BaSrIrZn6 (P3m1) was studied in PET-OMat-S (machine-learned potential) (remark: doubtful: it relaxed to a cell whose proportions differ from the given one's by over 8%), where its V/N equals 21.7 Å^3/atom.

Hf5Hg4Al (P4/mmm) was studied in HSE12s+SOC, where its V/N equals 20.3 Å^3/atom.

Within SevenNet-0 (machine-learned potential), ZnN (F-43m) is found to have a V/N of 12.1 Å^3/atom.

Ca2Ni3CuSiGe (P3m1) was studied in SOGGA, where its V/N equals 16.9 Å^3/atom.

Sn3Ge4Si3 (Imm2) was studied in r2SCAN, where its V/N equals 25.4 Å^3/atom.

USn (R-3m) was studied in OFR2, where its V/N equals 23.0 Å^3/atom.

Within EAM (force field), Au2Pb5 (R-3m) (0.5 GPa) is found to have a V/N of 29.7 Å^3/atom.

Within PET-MAD-S 1.6 (machine-learned potential), MgCd2Hg2Se5 (Imm2) is found to have a V/N of 28.7 Å^3/atom.

Within PBEsol, CuAu-ordered InGaSb2 is found to have a V/N of 31.5 Å^3/atom.

In experiments on unstrained Ba2ZnBi2 (Ibam), the volume is 36.96 Å³/atom (200 K, diffraction). Ba2ZnBi2 (Ibam) (-1.2% uniaxial strain along [010]) was studied in HSE06, where its V/N equals 37.7 Å^3/atom.

Ge2Si2C (Imm2) (12 GPa) was studied in r2SCAN, where its V/N equals 15.5 Å^3/atom.

MoPt2Se5Te (Cm) (-0.75% [010] uniaxial strain) was studied in r2SCAN+rVV10, where its V/N equals 23.1 Å^3/atom.

TiReS3Se (R3m) was studied in r2SCAN+rVV10, where its V/N equals 18.7 Å^3/atom.

Ag3HfF7 (Cm) (+2.4% [100] uniaxial strain) was studied in r2SCAN, where its V/N equals 14.3 Å^3/atom.

Within PET-OMAD-S (machine-learned potential), Pt3AuCd4 (P4/mmm) is found to have a V/N of 17.0 Å^3/atom.

When MgV2O6 (C2/m) is measured, the volume is 11.28 Å³/atom (diffraction). MgV2O6 (P-31m) was studied in CHGNet 0.3.0 (machine-learned potential), where its V/N equals 10.7 Å^3/atom.

Within r2SCAN, Na5CuN2 (I4/mmm) (4 GPa) is found to have a V/N of 20.7 Å^3/atom.

TiMoPt4Ag2 (P-4m2) was studied in PBEsol, where its V/N equals 15.4 Å^3/atom.

HgSnSe (P3m1) was studied in r2SCAN, where its V/N equals 29.1 Å^3/atom.

Within PET-OMat-S (machine-learned potential), Ti2CrN (P63/mmc) is found to have a V/N of 12.5 Å^3/atom.

Rh3Te4 (C2/m) was studied in PBEsol, where its V/N equals 21.4 Å^3/atom.

Within HISS+SOC, LaPdCuGa (R3m) is found to have a V/N of 20.5 Å^3/atom.

MoTlOF2 (P4/mmm) was studied in PBEsol (remark: doubtful), where its V/N equals 14.2 Å^3/atom.

Sc3TaCo4 (P4/mmm) was studied in r2SCAN, where its V/N equals 14.9 Å^3/atom.

Within r2SCAN, Pt2VNiGe2 (P-4m2) (remark: doubtful) is found to have a V/N of 14.9 Å^3/atom.

Within PBEsol, Sr2Au2PAs (P-6m2) (+1.2% uniaxial strain along [11-20]) is found to have a V/N of 23.4 Å^3/atom.

Within PBEsol, GeBi2S2Te2 (Pmm2) (1 GPa) is found to have a V/N of 28.4 Å^3/atom.

Within r2SCAN, Sr2PtCu (P63/mmc) (+3% biaxial strain in the (0001) plane) is found to have a V/N of 33.6 Å^3/atom.

Within rev-vdW-DF2, SrGe2P2 (R-3m) is found to have a V/N of 22.3 Å^3/atom.

Within PBEsol, Ca3PSb (Pmmn) is found to have a V/N of 28.0 Å^3/atom.

Experiment gives LaN (Fm-3m) at ambient pressure a volume of 18.30 Å³/atom (diffraction). rock-salt LaN (Fm-3m) (at 9 GPa) was studied in revTPSS, where its V/N equals 17.4 Å^3/atom.

Within PBEsol, HfCuIn (P-62m) is found to have a V/N of 17.6 Å^3/atom.